When AlInP2 (P3m1) (-2.25% [0001] uniaxial strain) is calculated with M08-SO, the calculated smallest direct gap is 4.305 eV. As measured, In0.5Al0.5P (zincblende random alloy, F-43m) has a smallest direct gap of 2.6 eV (film, low-temperature optical absorption).